Calculated properties

compound; symmetry; system; theory; remark; result; expt.
cubic Pb2FeH6; Fm-3m; -; MACE-MPA-0 (machine-learned potential); -; lowest optical-branch frequency at the BZ center (negative for an imaginary mode) 36.83 cm^-1; -
orthorhombic ThGa; Cmcm; at the lattice parameters of ThAl; r2SCAN; -; B_0 68 GPa; -
rhombohedral MgZn4S4Se; R3m; [1-100] axis strained uniaxially by +1.5%; PBEsol; -; m_e* 0.16 m0; -
β-quartz GeO2; P6222; -; PBE; -; relative energy vs. the C2221 polymorph 42.60 meV/atom; -
orthorhombic PbFe2O4; Ama2; -; PBE; not the ground state; volume per atom 16.4 Å³/atom; -
CdZnGa4O8; C2/m; -0.5% biaxial strain in the (001) plane; PBE; -; "energy difference ΔE with respect to the unstrained lattice 0.615 meV/atom; average in-plane normal stress (+ tensile, − compressive) -1.509 GPa"; -
orthorhombic Fe5Zn3Cr4O16; C222; -; r2SCAN; -; largest local spin magnetic moment μ_spin 4.100 Bohr magnetons; -
hexagonal Mg5In; P-62m; under biaxial strain of +2.4% in the (0001) plane; r2SCAN; doubtful; density of states within about 0.2 eV of the Fermi energy 0.399 states/eV per atom; -
L12 TaIr3; Pm-3m; -; r2SCAN; -; "density of states within about 0.2 eV of the Fermi energy 0.315 states/eV per atom; mean carrier speed at the Fermi energy 6.537 10⁵ m/s"; -
rhombohedral InGaSe2; R3m; biaxially strained by +2% in the (0001) plane, cell otherwise fixed; r²SCAN+D3(BJ); -; calculated energy gap 0.46 eV; -
trigonal GaAlAsSb; P3m1; biaxially strained by -1.5% in the (0001) plane, cell otherwise fixed; PBE; -; "energy difference ΔE with respect to the unstrained lattice 5.229 meV/atom; average in-plane normal stress (+ tensile, − compressive) -2.068 GPa"; -
rhombohedral HfTi3C3N; R3m; -; LDA; -; density of states within about 0.2 eV of the Fermi energy 0.181 states/eV per atom; -
rock-salt copper(I) chloride; -; -; PET-MAD-S 1.6 (machine-learned potential); -; volume per atom 16.3 Å³/atom; CuCl (P63mc): volume = 21.25 Å³/atom (diffraction)
orthorhombic MgZnO2; Pmc21; [100] axis strained uniaxially by +1.6%; PBEsol; -; "orientationally averaged effective hole mass (harmonic average) 1.029 m0; energy difference ΔE with respect to the unstrained lattice 1.133 meV/atom; uniaxial stress (+ tensile, − compressive) 1.898 GPa"; -
tetragonal perovskite lead titanate; -; [110] axis strained uniaxially by +1.6%; PBEsol; -; calculated minimum direct band gap 1.976 eV; -
trigonal In2AlP2As; P3m1; under biaxial strain of -3% in the (0001) plane; AM05; -; m_e* 0.07 m0; -
orthorhombic Ga4As3Sb; Amm2; at the lattice parameters of In4As3Sb; PBE; -; calculated energy gap 0.00 eV; GaAs0.75Sb0.25 (alloy, F-43m): band gap = 1.08 eV (film, 300 K, photoemission)
carobbiite (potassium fluoride); -; [001] axis strained uniaxially by +2%; r²SCAN+D3(BJ)-ATM; -; m_e* 0.55 m0; -
orthorhombic CaSnTi2O6; Amm2; -; PBE; -; formation energy per atom -2.75 eV atom⁻¹; -
orthorhombic Au3AgCu4Sn4; Amm2; -; SevenNet-l3i5 (machine-learned potential); -; formation energy per atom -0.06 eV atom⁻¹; -
B1 lanthanum arsenide; -; -; r2SCAN; -; volume per atom 29.7 Å³/atom; volume = 28.72 Å³/atom (diffraction)
Cd2SSe; Pmn21; -; PET-OMAD-S (machine-learned potential); -; volume per atom 26.4 Å³/atom; -
Cu3In3N2Bi2; P4mm; -; PET-OMat-S (machine-learned potential); -; formation energy per atom 0.42 eV atom⁻¹; -
tetragonal Cd2SeTe; P-4m2; -; HSE06@PBE; -; calculated minimum direct band gap 1.144 eV; -